DFT results

Pb8S5SeTe2 [P2/m]
functional: r²SCAN
lattice constant a: 7.526 Å
lattice constant b: 4.346 Å
lattice constant c: 14.40 Å
density: 7.705 g/cm³
mean distance to the nearest neighbour: 3.021 Å
β of the conventional cell: 99.97 °

Rh2Ga2Sn [P-3m1]
functional: PET-OMAD-S (machine-learned potential)
energy of formation: -0.49 eV per atom

Pd-Pt-Cu compound Pd2PtCu5 [Cmmm], lattice parameters set to Pd2PtNi5 values
functional: PBEsol
density of states within about 0.2 eV of the Fermi level: 0.499 states/eV per atom

AlGa3TeSeS2 [P1]
functional: HSE06+D3
lattice constant a: 3.753 Å
lattice constant b: 6.478 Å
lattice constant c: 8.512 Å
density: 4.200 g/cm³
mean distance to the nearest neighbour: 2.406 Å

BaCaTa2O6 (barium calcium tantalum oxide) [P4/mmm], lattice parameters set to BaSrTa2O6 values
functional: r2SCAN+rVV10
density of states within about 0.2 eV of the Fermi level: 0.246 states/eV per atom

Sr3MoO6 [C2/m], at 20 GPa
functional: PBEsol+U
onset of strong absorption (10 per μm): 3.381 eV
reflectance at 589 nm: 17.34 %
refractive index at 589 nm: 2.427
extinction coefficient at 589 nm: 0.000
refractive index at 193 nm: 2.005
extinction coefficient at 193 nm: 0.248

Ni-Au-In compound Ni2AuIn [P4/mmm]
functional: r²SCAN
density of states within about 0.4 eV of the Fermi level: 0.529 states/eV per atom
energy relative to the Fm-3m order: 39.67 meV/atom

BeAg2HfS4 [I-42m]
functional: PBEsol
lowest optical phonon at the zone centre (negative if imaginary): 37.45 cm⁻¹

Li [I4/mmm]
functional: PBEsol
density of states within about 0.2 eV of the Fermi level: 0.498 states/eV per atom
mean Fermi velocity: 7.953 10⁵ m/s
shear modulus (Hill average): 5.68 GPa
Young's modulus (Hill average): 14.97 GPa
elastic constant C11: 26.19 GPa
elastic constant C12: 2.68 GPa
measured: Li (Im-3m): shear modulus 4 GPa (298 K, Hill average of elastic constants measured by nanoindentation); Li (bcc, Im-3m): Young's modulus 11.47 GPa (83 K)

Ba4Zn6TlGaSn8 [I-42m]
functional: HSE03
volume: 26.9 Å³ per atom

wurtzite-stannite Ag2HgSnSe4, +2% strain along [001], no Poisson relaxation
functional: HSE06
calculated band gap: 0.44 eV

HfZnGa2 [P4/mmm]
functional: MACE-MPA-0 (machine-learned potential)
remark: without LO-TO splitting
top optical phonon: 191 cm⁻¹

Ti2Ni2Zn3 [C2/m]
functional: PBEsol
energy of formation: -0.31 eV per atom

Au-Pd-Co-In compound AuPdCo6In4 [P3m1]
functional: r²SCAN
density: 10.16 g/cm³
mean distance to the nearest neighbour: 2.611 Å
lattice constant a: 4.394 Å
lattice constant c: 10.90 Å
mean distance from the Pd site to its 14 nearest neighbours: 2.910 Å

Sn3Ge2SiN8 [R3m], -0.5% axial strain in the [1-100] direction
functional: PBEsol
mean electron mass: 0.21 electron masses

C10H18Br2N4Te2Sn [P-1]
functional: rVV10
lattice constant a: 7.041 Å
lattice constant b: 7.683 Å
lattice constant c: 8.777 Å
density: 2.671 g/cm³
mean distance to the nearest neighbour: 1.249 Å

InAlPSb [P3m1]
functional: BEEF-vdW
elastic constant C44: 21.88 GPa
Poisson's ratio (Hill average): 0.271
Vickers hardness (empirical estimate): 4.174 GPa
longitudinal speed of sound in a polycrystal: 4.529 km/s
transverse speed of sound in a polycrystal: 2.541 km/s
elastic Debye temperature: 275.4 K

K2NiF4-type Sr2SnO4 [I4/mmm], at 3 GPa
functional: LAK
volume: 14.8 Å³ per atom

hemusite (Cu6SnMoS8), [110]–[001] shear strain: +3.6%
functional: LDA
hole mass (harmonic mean over directions): 0.563 m_e

LaAlTeSe [Pm], -2.25% uniaxial strain along [010], other dimensions held
functional: PBEsol
energy relative to the unstrained cell: 4.354 meV/atom
uniaxial stress, positive in tension: -2.378 GPa

cubic CsPbCl3 [Pm-3m]
functional: LDA
lowest optical phonon at the zone centre (negative if imaginary): -30.25 cm⁻¹

Mo2VS6 (molybdenum vanadium sulfide) [C2/m]
functional: optB88-vdW
remark: doubtful: it includes the strain energy of another functional's geometry
energy of formation: -1.09 eV per atom

C5H5F3Zr [P2_1/m], at 1.5 GPa
functional: HSE06+D3
lattice constant a: 5.568 Å
lattice constant b: 9.648 Å
lattice constant c: 6.111 Å
density: 2.381 g/cm³
mean distance to the nearest neighbour: 1.320 Å
mean distance from the F site to its first shell of neighbours: 2.233 Å

CrAsSiO [Pmmn], spins up-up-down-down
functional: r²SCAN
density of states within about 0.4 eV of the Fermi level: 0.191 states/eV per atom
largest spin moment on one atom: 3.332 μB
energy relative to the parallel start: -78.79 meV per Cr atom

zinc-blende SiGe [F-43m]
functional: r²SCAN
volume: 21.3 Å³ per atom

Pt-Cu compound Pt7Cu [Fm-3m], at 2.5 GPa
functional: rMS-RPBEl
calculated band gap: 0.00 eV

Ca-Ir-Ga-Sn compound CaIrGaSn [Cmc2_1]
functional: HSE12s+SOC
density of states within about 0.2 eV of the Fermi level: 0.385 states/eV per atom

Cs2PdTeO6 [P-3m1]
functional: HSE06
energy of formation: -1.13 eV per atom

BaIn2SnO6 [R-3]
functional: PBEsol
elastic constant C33: 124.5 GPa
elastic constant C44: 23.69 GPa
Poisson's ratio (Hill average): 0.297
longitudinal speed of sound in a polycrystal: 5.022 km/s
transverse speed of sound in a polycrystal: 2.700 km/s
elastic Debye temperature: 351.4 K

Ti-Co compound TiCo [Pm-3m], -3.6% axial strain in the [111] direction
functional: BEEF-vdW
density of states within about 0.2 eV of the Fermi level: 0.981 states/eV per atom
mean Fermi velocity: 3.284 10⁵ m/s
spin polarisation near the Fermi level: 40.54 %
magnetocrystalline anisotropy (positive for an easy axis): 0.000 meV/atom
magnetocrystalline anisotropy per volume (positive for an easy axis): -0.003 MJ/m³
orbital moment of the most magnetic element: 0.036 μB

CuSbAs2 [I-42d], -1.5% biaxial strain in the (001) plane
functional: HSE06
calculated band gap: 0.00 eV

Cr-Sn compound CrSn12 [Im-3]
functional: PBEsol
remark: without LO-TO splitting
top optical phonon: 115 cm⁻¹